First-principles data

FeLaSi [No. 129] / PBE / calculated band-gap energy: 0.00 eV
ordered GaTe0.5Se0.5 [No. 156], free-standing 2D crystal, 3-layer / HSE06@PBE / calculated band-gap energy: 1.16 eV [experiment: GaTe0.5Se0.5 (alloy, monoclinic, C2/m): band gap 1.8 eV (nanostructure, photoluminescence)]
AlIn2PSb2(010) [No. 8], 6.6 Å thick film / LDA / calculated band-gap energy: 0.29 eV
AgCs5Se2S [No. 8] / PBEsol+D3 / calculated band-gap energy: 0.82 eV
CuPt-ordered GaAlAs2 [R3m], (11-20) surface, 12.0 Å film / PBEsol / calculated band-gap energy: 0.87 eV
Al3B2P5(100) [No. 44], 3.6 Å thick film / PBEsol / calculated band-gap energy: 1.40 eV
WSSe [P-3m1], sheet, 3 layers / HSE06@PBE / calculated band-gap energy: 1.38 eV [experiment: WSSe (P3m1): optical gap 1.84 eV (film, 1 layer, photoluminescence band centre)]
NiPdGeSi(010) [No. 31], 17.1 Å thick film / PBE / calculated band-gap energy: 0.00 eV
ordered ZnS0.5Te0.5(11-20) [No. 160], 8.1 Å thick film / PBEsol / calculated band-gap energy: 1.87 eV [experiment: bulk ZnS0.5Te0.5 (alloy): band gap 2.36 eV]
BeCd2SSe2 [Imm2], (010) surface, 18.4 Å film / PBEsol / calculated band-gap energy: 1.18 eV
Ca4PSbI2 [No. 12] / PBE+D3(BJ) / calculated band-gap energy: 1.12 eV
AlGaSeS, sheet / HSE06 / calculated band-gap energy: 2.70 eV
Al3As2Sb [No. 156] / GLLB-SC / calculated band-gap energy: 1.47 eV
3C-SiC(110), H-capped slab of thickness 4.6 Å / GLLB-SC / calculated band-gap energy: 4.42 eV [experiment: bulk SiC (3C, F-43m): band gap 2.4 eV (indirect)]
SiGeN2O [No. 9] / HSE03 / calculated band-gap energy: 4.97 eV
ZnLiPSe4 [No. 82] / HSEsol / calculated band-gap energy: 2.51 eV
γ-SnF2 [P41212], (001) surface, 10.3 Å film / PBEsol / calculated band-gap energy: 2.81 eV
AlN(10-10), 16.2 Å thick film / HSE06@PBE / calculated band-gap energy: 4.00 eV [experiment: bulk AlN (wurtzite, P63mc): band gap 6.1 eV (0 K)]
Re4Y2SiGeC2 [No. 38] / optB88-vdW / calculated band-gap energy: 0.00 eV
defect stannite In2ZnSe4(101), 15.3 Å thick film / r²SCAN / calculated band-gap energy: 1.32 eV [experiment: In2ZnSe4 (I-42m): band gap 1.82 eV (film, 293 K, optical absorption)]
WC-type NbN(11-20), 5.9 Å thick film / rVV10 / calculated band-gap energy: 0.00 eV [experiment: bulk NbN (δ, cubic, Fm-3m): band gap 0 eV (a metal, no gap)]
Pt2HfS6 [No. 162], free-standing 2D crystal, 1L / rVV10 / calculated band-gap energy: 1.57 eV
HgTe(110) [No. 216], 13.8 Å thick film / HSE06 / calculated band-gap energy: 0.87 eV [experiment: bulk HgTe (F-43m): band gap 0 eV (a semimetal, at an unstated temperature)]
Si2CGe(11-20) [No. 160], 8.5 Å thick film / LDA / calculated band-gap energy: 0.00 eV
ilmenite-type ZnSnO3 [R-3], (0001) surface, 4.8 Å film / PBEsol / calculated band-gap energy: 2.35 eV [experiment: bulk ZnSnO3 (R-3): optical gap 3.7 eV (at an unstated temperature, by optical absorption)]
ordered Sn0.25Ge0.125Si0.625 [No. 8] / HSE06 / calculated band-gap energy: 0.52 eV
LiSbO2 [No. 99], free-standing 2D crystal, 1L / rVV10 / calculated band-gap energy: 1.66 eV
2H-SnS2 [No. 164], free-standing 2D crystal, 1L / LDA / calculated band-gap energy: 1.38 eV [experiment: SnS2 (P-3m1): band gap 2.27 eV (monolayer)]
TlRbTe(010) [No. 62], 5.1 Å thick film / HSE06@PBE / calculated band-gap energy: 1.95 eV
B1 ZnO(001), 12.8 Å thick film / PBE+D3(BJ) / calculated band-gap energy: 0.82 eV [experiment: bulk ZnO (phase not stated): band gap 3.37 eV (direct, bulk, approximate)]
Sb2S3 [No. 12], free-standing 2D crystal, 2-layer / PBE+D3(BJ) / calculated band-gap energy: 1.06 eV [experiment: bulk Sb2S3 (orthorhombic): band gap 1.7 eV (0 K, approximate)]
Na2SiO3 [Cmc21] / AM05 / calculated band-gap energy: 4.00 eV